{"compound": "PtPdSi", "space_group": "Amm2", "method": "PBEsol", "volume [Å³/atom]": 14.1}
{"compound": "VPt3S2Se6", "system": "free-standing 2D crystal", "method": "r2SCAN+D3(BJ)", "largest spin moment on one atom [μB]": 1.288}
{"compound": "GaPbIO6", "space_group": "P312", "method": "r²SCAN", "hole mass (harmonic mean over directions) [m_e]": 0.651}
{"compound": "Y5Ir4Ni", "space_group": "P4/mmm", "method": "PBEsol", "lowest optical phonon at the zone centre (negative if imaginary) [cm⁻¹]": 38.87}
{"compound": "RbTl4AgO2S", "space_group": "P4/mmm", "method": "r²SCAN", "energy of formation [eV/atom]": -0.46}
{"compound": "AlSbSe4", "space_group": "C2/m", "system": "neutral selenium self-interstitial, 36-atom host supercell, chemical potentials taken from the elemental phases", "method": "MACE-MPA-0 (machine-learned potential)", "remark": "doubtful: it includes the strain energy of another functional's geometry", "defect formation energy [eV]": 0.35}
{"compound": "Mg2Hf2Pt3", "space_group": "R-3m", "system": "substitutional tantalum on the hafnium site, substituted fraction x = 1/8", "method": "PBEsol", "density of states within about 0.4 eV of the Fermi level [states/eV per atom]": 0.490}
{"compound": "ZnSb2", "space_group": "P2_1/c", "method": "rev-vdW-DF2", "theoretical band gap [eV]": 0.25}
{"compound": "Sc2Se3", "space_group": "R-3m", "method": "SevenNet-0+D3(BJ) (machine-learned potential)", "elastic constant C44 [GPa]": 9.10, "Poisson's ratio (Hill average)": 0.300}
{"compound": "FePtNi6", "space_group": "P-6m2", "method": "PBEsol", "energy of formation [eV/atom]": -0.05}
{"compound": "LaInAl", "space_group": "Pnma", "system": "Tl substituting for In, 25% Tl", "method": "r²SCAN", "density of states within about 0.4 eV of the Fermi level [states/eV per atom]": 0.632}
{"compound": "Li2O", "space_group": "Fm-3m", "system": "Sn substituting for Li, 6.25% Sn", "method": "r²SCAN", "theoretical widest gap near the Fermi level [eV]": 0.929, "theoretical gap between filled and empty levels [eV]": 0.509, "experiment": "undoped Li2O (Fm-3m): optical gap 6.6 eV (optical absorption)"}
{"compound": "Ti6MnP2", "space_group": "P31m", "system": "Hf substituting for Ti (12-fold site), 1 in 18", "method": "r²SCAN", "remark": "doubtful: the cells may differ in a second way, such as a distortion that only some of them made, so their differences needn't come from the stated change", "density of states within about 0.4 eV of the Fermi level [states/eV per atom]": 0.803}
{"compound": "Ag2GeS3", "space_group": "Cmc21", "system": "Sn substituting for Ge, 1 in 6", "method": "r2SCAN+D3(BJ)+SOC", "remark": "doubtful: it includes the strain energy of another functional's geometry", "substitution energy [eV]": -0.04}
{"compound": "Sc4IrPt2Zn", "space_group": "R-3m", "system": "neutral scandium-on-platinum antisite defect, simulation box of 32 atoms", "method": "LDA", "density of states within about 0.4 eV of the Fermi level [states/eV per atom]": 0.723}
{"compound": "Ir3Sn4 (10-11) surface", "space_group": "R-3m", "system": "10.7 Å thick layer", "method": "optPBE-vdW", "remark": "doubtful", "density of states within about 0.2 eV of the Fermi level [states/eV per atom]": 0.538}
{"compound": "MoRh2Co (100) surface", "space_group": "I4/mmm", "system": "7.5 Å thick layer", "method": "LDA", "net moment [μB/atom]": 0.26}
{"compound": "Ag2CuSbTe4", "space_group": "I-42m", "method": "PBEsol", "volume [Å³/atom]": 30.3}
{"compound": "AuSnSb", "space_group": "F-43m", "method": "AM05", "volume [Å³/atom]": 25.4}
{"compound": "HfTi2C", "space_group": "Cmmm", "system": "neutral oxygen interstitial, 36-atom host supercell, chemical potentials taken from the elemental phases", "method": "PBEsol", "defect formation energy [eV]": -5.34}
{"compound": "Sc2V3O8", "space_group": "C2/m", "method": "SevenNet-0 (machine-learned potential)", "volume [Å³/atom]": 11.4}
{"compound": "Mg5Rh6Cu (001) surface", "space_group": "Immm", "system": "19.4 Å thick layer", "method": "r²SCAN", "work function [eV]": 4.26}
{"compound": "CoAu2Cu3Sn6", "space_group": "P3m1", "system": "substitutional nickel on the copper site (next to 1 Co, 1 Cu and 6 Sn), substituted fraction x = 1/9", "method": "HSE06", "density of states within about 0.4 eV of the Fermi level [states/eV per atom]": 0.336}
{"compound": "GeO", "space_group": "Pca2_1", "system": "free-standing 2D crystal, 1L", "method": "rVV10", "electron affinity [eV]": 2.60}